First-principles data

Task: estimate the DFT-LDA result for intermetallic Co3Ni7 (Amm2).
Answer: net magnetic moment μ 0.9 μB per atom

Task: estimate the GGA-PBEsol result for hafnium titanium silicide (HfTiSi4) (F222).
Answer: atomic volume 15 Å^3/atom

Task: estimate the SevenNet-0 (machine-learned potential) result for sodium lithium iodide (Na4LiI5) (R-3m).
Answer: atomic volume 33 Å^3/atom

Task: estimate the r2SCAN+rVV10 result for Sn4SiC5 (R3m) (on the lattice of Ge4SiC5).
Answer: DOS within ~0.2 eV of E_F 0.232 states/eV per atom

Task: estimate the rev-vdW-DF2+SOC result for iron palladium selenide (FePdSe4) (C2/m) (spins up-up-down) (remark: doubtful).
Answer: relative energy ΔE (FM start = 0) 18.39 meV per Fe atom

Task: estimate the GGA-PBEsol result for Cd3Zn2STe4 (R3m) (remark: doubtful: the gap is so narrow that the bands may be crossed or inverted).
Answer: theoretical direct gap E_g,dir 0.131 eV

Q: What does mBEEF give for low cristobalite (SiO2)?
A: The atomic volume is 15 Å^3/atom.
When it is measured, the volume is 14.36 Å³/atom (301 K, diffraction).

Q: What does HSE06 hybrid DFT give for iron germanide (Fe13Ge3) (Pm-3m) (-0.75% uniaxial strain along [110])?
A: The DOS within ~0.4 eV of E_F is 0.330 states/eV per atom, the spin polarisation in the vicinity of the Fermi level is -29.51 % and the maximum local spin moment is 3.101 μB.

Task: estimate the AM05 result for CaScAu2Ge2 (P-3m1) (remark: doubtful: it includes the strain energy of another functional's geometry).
Answer: ΔH_f -0.7 eV/atom

Task: estimate the TM result for intermetallic Cu2FeAl (Fm-3m) (remark: not the ground state).
Answer: atomic volume 12 Å^3/atom

Q: What does r2SCAN meta-GGA give for ZnAlInS2Te2 (C2)?
A: The theoretical VBM–CBM gap is 1.4 eV.

Q: What does sX-LDA give for barium lanthanum tantalum oxide (Ba2LaTaO6) (P21/c) (+6.75% shear strain between [001] and [010])?
A: The theoretical VBM–CBM gap is 4.6 eV.

Task: estimate the SevenNet-l3i5 (machine-learned potential) result for Ba2IrAu (R3m) (remark: without LO-TO splitting).
Answer: highest-frequency Γ mode without LO–TO splitting 155 cm⁻¹

Q: What does GW (G0W0 from HSE06) give for ScBiO4 (Cmmm) (+0.5% biaxial strain in the (010) plane)?
A: The theoretical direct gap E_g,dir is 2.295 eV and the 50th-percentile optical transition energy is 8.668 eV.

Q: What does r2SCAN meta-GGA give for sodium chromium oxide (Na2CrO4) (R-3) (+1% biaxial strain in the (0001) plane)?
A: The wavenumber of the lowest-lying optical phonon at the Brillouin zone centre (negative if imaginary) is 35.78 cm⁻¹, the average high-frequency dielectric constant is 2.534, the zero-frequency electronic refractive index (directional average) is 1.592 and the Δn (n_e − n_o) is 0.002.
As measured, unstrained Na2CrO4 (Cmcm) has a refractive index of 1.788 (powder, at 589 nm, greatest principal value, grain immersion in white light).

Q: What does r2SCAN meta-GGA give for zirconium tungsten chromium carbide (ZrW2CrC4) (R3m)?
A: The ΔH_f is -0.1 eV/atom.